MACE-MPA-0 (machine-learned potential) run on Fe2CrO4 (space group Imma) finished: VRH shear modulus G = 52.66 GPa, E_VRH = 142.0 GPa, ν (Hill average) = 0.348, longitudinal sound speed in the polycrystalline material = 6.918 km s⁻¹, transverse sound velocity vt of the polycrystalline aggregate = 3.337 km s⁻¹, Debye temperature from elastic constants = 495.9 K
MACE-MPA-0 (machine-learned potential) run on Sr2ZrNbO6 (space group P4/mmm) finished: VRH shear modulus G = 77.59 GPa, E_VRH = 200.2 GPa, elastic constant C11 = 316.4 GPa, elastic constant C12 = 81.02 GPa, elastic constant C13 = 81.97 GPa, elastic constant C33 = 306.5 GPa
LDA run on In2Al2P3Sb (space group Pm) finished: VRH shear modulus G = 33.76 GPa, E_VRH = 86.81 GPa, ν (Hill average) = 0.286, empirically predicted hardness HV = 5.098 GPa, longitudinal sound speed in the polycrystalline material = 5.144 km s⁻¹, transverse sound velocity vt of the polycrystalline aggregate = 2.818 km s⁻¹
optB88-vdW run on CuPt-ordered InAs0.5Sb0.5 finished: VRH shear modulus G = 19.75 GPa, E_VRH = 51.01 GPa, elastic constant C11 = 70.23 GPa, elastic constant C12 = 28.11 GPa, elastic constant C13 = 22.99 GPa, elastic constant C33 = 78.20 GPa
PET-OMat-S (machine-learned potential) run on Co5AgNi4 (space group P3m1) finished: VRH shear modulus G = 73.85 GPa, E_VRH = 194.7 GPa, elastic constant C11 = 303.5 GPa, elastic constant C12 = 144.0 GPa, elastic constant C13 = 99.97 GPa, elastic constant C33 = 316.0 GPa
GGA-PBEsol run on Cd4S3Se (space group P3m1) finished: VRH shear modulus G = 16.88 GPa, E_VRH = 46.24 GPa, elastic constant C11 = 83.44 GPa, elastic constant C12 = 50.37 GPa, elastic constant C13 = 42.90 GPa
SevenNet-0 (machine-learned potential) run on Ni5Au3 (space group I4/mmm) finished: VRH shear modulus G = 32.24 GPa, E_VRH = 91.50 GPa, elastic constant C11 = 242.8 GPa, elastic constant C12 = 151.9 GPa, elastic constant C13 = 181.8 GPa, elastic constant C33 = 188.0 GPa
r2SCAN+rVV10 run on boron phosphide (BP) (space group P63/mmc) finished: VRH shear modulus G = 48.92 GPa, E_VRH = 119.8 GPa, elastic constant C11 = 417.0 GPa, elastic constant C12 = 112.1 GPa, elastic constant C13 = -0.86 GPa, elastic constant C33 = 27.07 GPa [lab value: BP (F-43m): shear modulus 136 GPa, Young's modulus 362 GPa (polycrystal, nanoindentation)]
GGA-PBEsol run on Al3As2Sb (space group P3m1) finished: VRH shear modulus G = 34.79 GPa, E_VRH = 88.40 GPa, elastic constant C11 = 116.3 GPa, elastic constant C12 = 40.10 GPa, elastic constant C13 = 34.50 GPa
MACE-MPA-0 (machine-learned potential) run on Pt10AuAlP2 (space group Pmmm) finished: VRH shear modulus G = 56.99 GPa, E_VRH = 157.2 GPa
LDA run on Zn2SbI (space group P3m1) (remark: doubtful) finished: VRH shear modulus G = 12.39 GPa, E_VRH = 33.25 GPa, elastic constant C11 = 66.28 GPa, elastic constant C12 = 44.48 GPa, elastic constant C13 = 13.09 GPa, elastic constant C33 = 52.65 GPa
PET-MAD-S 1.6 (machine-learned potential) run on MgCd4S5 (space group I-4) finished: VRH shear modulus G = 15.98 GPa, E_VRH = 44.07 GPa, elastic constant C11 = 77.34 GPa, elastic constant C12 = 48.80 GPa, elastic constant C13 = 55.04 GPa, elastic constant C33 = 72.01 GPa